{"formula": "Ta3NbNi4Ga4", "sg": "P-43m, #215", "xc": "GGA-PBEsol", "G_Hill [GPa]": 95.24, "Hill Young's modulus EH [GPa]": 243.1, "maximum phonon frequency at Γ (simulation cell) [1/cm]": 283.7, "energy relative to the composition-weighted average of TaNiGa and NbNiGa in their F-43m forms [meV atom⁻¹]": -0.221, "Poisson's ratio from the Hill-averaged bulk and shear moduli": 0.276, "polycrystalline P-wave velocity [km s⁻¹]": 5.435}
{"formula": "SrCa3SiGeO8", "sg": "C2, #5", "xc": "rigid-ion Morse (force field)", "G_Hill [GPa]": 35.34, "Hill Young's modulus EH [GPa]": 93.30, "maximum phonon frequency at Γ (simulation cell) [1/cm]": 909.9, "energy relative to the composition-weighted average of Sr4SiGeO8 and Ca4SiGeO8 in their F222 forms [meV atom⁻¹]": 4.682, "Poisson's ratio from the Hill-averaged bulk and shear moduli": 0.320, "polycrystalline P-wave velocity [km s⁻¹]": 6.087}
{"formula": "B2Ga2Al3Sb7", "sg": "R3m, #160", "xc": "GGA-PBEsol", "G_Hill [GPa]": 33.22, "Hill Young's modulus EH [GPa]": 84.17, "C11 [GPa]": 102.2, "C12 [GPa]": 37.45, "C13 [GPa]": 32.53, "C33 [GPa]": 134.6}
{"formula": "PbSi4C", "sg": "Imm2, #44", "xc": "PET-OMat-S (machine-learned potential)", "G_Hill [GPa]": 34.50, "Hill Young's modulus EH [GPa]": 90.59, "Poisson's ratio from the Hill-averaged bulk and shear moduli": 0.313, "polycrystalline P-wave velocity [km s⁻¹]": 5.197, "aggregate shear-wave velocity VS [km s⁻¹]": 2.713, "θD from the mean sound velocity [K]": 335.3}
{"formula": "Cs2ScAlTe4", "sg": "C2, #5", "xc": "PET-OMAD-S (machine-learned potential)", "G_Hill [GPa]": 5.02, "Hill Young's modulus EH [GPa]": 13.19, "maximum phonon frequency at Γ (simulation cell) [1/cm]": 332.8, "energy relative to the composition-weighted average of CsAlTe2 and CsScTe2 in their C2/c forms [meV atom⁻¹]": -17.87, "Poisson's ratio from the Hill-averaged bulk and shear moduli": 0.315, "polycrystalline P-wave velocity [km s⁻¹]": 2.080}
{"formula": "antifluorite Mg2Ge", "xc": "GGA-PBEsol", "G_Hill [GPa]": 43.17, "Hill Young's modulus EH [GPa]": 102.0, "C11 [GPa]": 112.7, "C12 [GPa]": 23.56, "C44 [GPa]": 42.26, "Poisson's ratio from the Hill-averaged bulk and shear moduli": 0.181, "expt.": "shear modulus = 46.9 GPa (single crystal, isotropic average of measured single-crystal elastic constants), C11 = 117.9 GPa, C12 = 23 GPa, C44 = 46.5 GPa"}
{"formula": "MgMn2Se2Te", "sg": "Imm2, #44", "xc": "PET-OMat-S (machine-learned potential)", "remark": "not the ground state", "G_Hill [GPa]": 12.60, "Hill Young's modulus EH [GPa]": 34.49, "Poisson's ratio from the Hill-averaged bulk and shear moduli": 0.368, "polycrystalline P-wave velocity [km s⁻¹]": 3.839, "aggregate shear-wave velocity VS [km s⁻¹]": 1.753, "θD from the mean sound velocity [K]": 193.0}
{"formula": "VAu4", "sg": "I4/mmm", "xc": "MACE-MPA-0 (machine-learned potential)", "G_Hill [GPa]": 30.08, "Hill Young's modulus EH [GPa]": 83.85, "C11 [GPa]": 184.2, "C12 [GPa]": 95.64, "C13 [GPa]": 114.7, "C33 [GPa]": 165.0}
{"formula": "In5AlP6", "sg": "P-4m2, #115", "xc": "PET-OMat-S (machine-learned potential)", "G_Hill [GPa]": 33.47, "Hill Young's modulus EH [GPa]": 85.06, "C11 [GPa]": 113.3, "C12 [GPa]": 25.12, "C13 [GPa]": 47.20, "C33 [GPa]": 91.04}
{"formula": "SrLaAg2P2", "sg": "P-3m1", "xc": "PET-OMAD-S (machine-learned potential)", "G_Hill [GPa]": 40.59, "Hill Young's modulus EH [GPa]": 101.6, "C11 [GPa]": 148.2, "C12 [GPa]": 53.52, "C13 [GPa]": 39.02, "C33 [GPa]": 83.15}
{"formula": "Ni2InSn", "sg": "P63/mmc, #194", "xc": "PET-OMat-S (machine-learned potential)", "G_Hill [GPa]": 43.74, "Hill Young's modulus EH [GPa]": 115.7, "C11 [GPa]": 185.7, "C12 [GPa]": 89.12, "C13 [GPa]": 78.70, "C33 [GPa]": 132.9}
{"formula": "RhAgCu2", "sg": "Fm-3m, #225", "xc": "PET-MAD-S 1.6 (machine-learned potential)", "G_Hill [GPa]": 39.53, "Hill Young's modulus EH [GPa]": 109.2, "Poisson's ratio from the Hill-averaged bulk and shear moduli": 0.381}
{"formula": "Ga4AlP2Bi3", "sg": "Cm, #8", "xc": "PET-MAD-S 1.6 (machine-learned potential)", "G_Hill [GPa]": 32.44, "Hill Young's modulus EH [GPa]": 80.77, "maximum phonon frequency at Γ (simulation cell) [1/cm]": 387.3, "Poisson's ratio from the Hill-averaged bulk and shear moduli": 0.245, "polycrystalline P-wave velocity [km s⁻¹]": 3.946, "aggregate shear-wave velocity VS [km s⁻¹]": 2.293}
{"formula": "KLiSe", "sg": "P-6m2, #187", "xc": "optPBE-vdW", "G_Hill [GPa]": 15.83, "Hill Young's modulus EH [GPa]": 38.82, "C11 [GPa]": 56.93, "C12 [GPa]": 16.68, "C13 [GPa]": 7.48}
{"formula": "MgZnSi2O6", "sg": "I222, #23", "xc": "SevenNet-0 (machine-learned potential)", "G_Hill [GPa]": 31.75, "Hill Young's modulus EH [GPa]": 87.58, "maximum phonon frequency at Γ (simulation cell) [1/cm]": 1074, "energy relative to the composition-weighted average of ZnSiO3 and MgSiO3 in their Ibam forms [meV atom⁻¹]": -1.570, "Poisson's ratio from the Hill-averaged bulk and shear moduli": 0.379, "polycrystalline P-wave velocity [km s⁻¹]": 7.652}
{"formula": "NaAg2BiBr4Cl2", "sg": "P1, #1", "xc": "PET-OMat-S (machine-learned potential)", "G_Hill [GPa]": 5.01, "Hill Young's modulus EH [GPa]": 13.38, "maximum phonon frequency at Γ (simulation cell) [1/cm]": 209.2, "energy relative to the composition-weighted average of NaAg2BiBr6 and NaAg2BiCl6 in their R3 forms [meV atom⁻¹]": -1.291, "Poisson's ratio from the Hill-averaged bulk and shear moduli": 0.335, "polycrystalline P-wave velocity [km s⁻¹]": 2.094}
{"formula": "PtSn2S5Se", "sg": "P3m1", "xc": "rVV10", "G_Hill [GPa]": 22.50, "Hill Young's modulus EH [GPa]": 57.08, "C11 [GPa]": 128.9, "C12 [GPa]": 40.04, "C13 [GPa]": 22.75}
{"formula": "LaIrAl3", "sg": "I4mm, #107", "xc": "SevenNet-0 (machine-learned potential)", "remark": "doubtful: it relaxed to a cell whose proportions differ from the given one's by over 8%", "G_Hill [GPa]": 24.76, "Hill Young's modulus EH [GPa]": 68.87, "C11 [GPa]": 136.1, "C12 [GPa]": 71.88, "C13 [GPa]": 98.45, "C33 [GPa]": 149.8}
{"formula": "TaNb5N6", "sg": "R32, #155", "xc": "SevenNet-l3i5 (machine-learned potential)", "G_Hill [GPa]": 184.0, "Hill Young's modulus EH [GPa]": 467.2, "C11 [GPa]": 550.2, "C12 [GPa]": 252.1, "C13 [GPa]": 155.2, "C33 [GPa]": 832.5}
{"formula": "MgNbPt2", "sg": "P4/mmm", "xc": "PET-OMat-S (machine-learned potential)", "G_Hill [GPa]": 85.14, "Hill Young's modulus EH [GPa]": 216.5, "C11 [GPa]": 290.4, "C12 [GPa]": 70.07, "C13 [GPa]": 118.7, "C33 [GPa]": 226.1}
{"formula": "LaBiTiAlO6", "sg": "R3, #146", "xc": "MACE-MPA-0 (machine-learned potential)", "G_Hill [GPa]": 50.97, "Hill Young's modulus EH [GPa]": 137.6, "C11 [GPa]": 226.9, "C12 [GPa]": 141.3, "C13 [GPa]": 103.8, "C33 [GPa]": 225.1}
{"formula": "K2Ti2F4BrCl3", "sg": "I4mm", "xc": "SevenNet-0 (machine-learned potential)", "G_Hill [GPa]": 19.75, "Hill Young's modulus EH [GPa]": 51.23, "maximum phonon frequency at Γ (simulation cell) [1/cm]": 421.4, "energy relative to the composition-weighted average of KTiF2Cl2 and KTiF2Br2 in their P4/mmm forms [meV atom⁻¹]": 0.068, "Poisson's ratio from the Hill-averaged bulk and shear moduli": 0.296, "polycrystalline P-wave velocity [km s⁻¹]": 5.011}
{"formula": "CsAgC2", "sg": "P4/mmm, #123", "xc": "optB88-vdW", "G_Hill [GPa]": 11.61, "Hill Young's modulus EH [GPa]": 30.38, "C11 [GPa]": 24.33, "C12 [GPa]": 15.73, "C13 [GPa]": 1.10}
{"formula": "CdGa2SiO6", "sg": "P-3m1", "xc": "SevenNet-l3i5+D3(BJ) (machine-learned potential)", "G_Hill [GPa]": 24.14, "Hill Young's modulus EH [GPa]": 66.50, "C11 [GPa]": 184.7, "C12 [GPa]": 127.7, "C13 [GPa]": 45.03, "C33 [GPa]": 97.94}
{"formula": "AgNaSn2Cl6", "sg": "R3", "xc": "PET-MAD-S 1.6 (machine-learned potential)", "G_Hill [GPa]": 2.83, "Hill Young's modulus EH [GPa]": 7.74, "C11 [GPa]": 18.59, "C12 [GPa]": 13.58, "C13 [GPa]": 5.04, "C33 [GPa]": 10.71}
{"formula": "BaRaZrSnO6", "sg": "F-43m, #216", "xc": "PET-MAD-S 1.6 (machine-learned potential)", "G_Hill [GPa]": 93.65, "Hill Young's modulus EH [GPa]": 231.2, "maximum phonon frequency at Γ (simulation cell) [1/cm]": 728.7, "energy relative to the composition-weighted average of Ra2ZrSnO6 and Ba2ZrSnO6 in their Fm-3m forms [meV atom⁻¹]": -12.35, "Poisson's ratio from the Hill-averaged bulk and shear moduli": 0.234, "polycrystalline P-wave velocity [km s⁻¹]": 5.991}
{"formula": "SrCaMgTeO6", "sg": "Cm, #8", "xc": "optPBE-vdW", "G_Hill [GPa]": 63.13, "Hill Young's modulus EH [GPa]": 161.7, "maximum phonon frequency at Γ (simulation cell) [1/cm]": 711.2, "Poisson's ratio from the Hill-averaged bulk and shear moduli": 0.281, "polycrystalline P-wave velocity [km s⁻¹]": 6.454, "aggregate shear-wave velocity VS [km s⁻¹]": 3.563}
{"formula": "Al5As3Sb2", "sg": "Imm2, #44", "xc": "PET-MAD-S 1.6 (machine-learned potential)", "G_Hill [GPa]": 34.61, "Hill Young's modulus EH [GPa]": 86.99, "Poisson's ratio from the Hill-averaged bulk and shear moduli": 0.257, "HV (empirical estimate) [GPa]": 5.227, "polycrystalline P-wave velocity [km s⁻¹]": 5.179, "aggregate shear-wave velocity VS [km s⁻¹]": 2.964}
{"formula": "Na2Ag2ThS4", "sg": "C2/m", "xc": "PET-OMat-S (machine-learned potential)", "G_Hill [GPa]": 14.09, "Hill Young's modulus EH [GPa]": 36.51, "Poisson's ratio from the Hill-averaged bulk and shear moduli": 0.296, "polycrystalline P-wave velocity [km s⁻¹]": 3.161, "aggregate shear-wave velocity VS [km s⁻¹]": 1.702, "θD from the mean sound velocity [K]": 197.2}
{"formula": "Mg2Hg3S4Te", "sg": "R3m, #160", "xc": "MACE-MPA-0 (machine-learned potential)", "G_Hill [GPa]": 15.29, "Hill Young's modulus EH [GPa]": 41.03, "C11 [GPa]": 66.72, "C12 [GPa]": 35.91, "C13 [GPa]": 27.76, "C33 [GPa]": 73.36}
{"formula": "Pt2GeO6", "sg": "C2/m, #12", "xc": "rVV10", "G_Hill [GPa]": 48.39, "Hill Young's modulus EH [GPa]": 121.6, "Poisson's ratio from the Hill-averaged bulk and shear moduli": 0.256}
{"formula": "AgAuN4Te2", "sg": "P-1, #2", "xc": "rVV10", "G_Hill [GPa]": 3.56, "Hill Young's modulus EH [GPa]": 9.53, "maximum phonon frequency at Γ (simulation cell) [1/cm]": 2291, "Poisson's ratio from the Hill-averaged bulk and shear moduli": 0.337}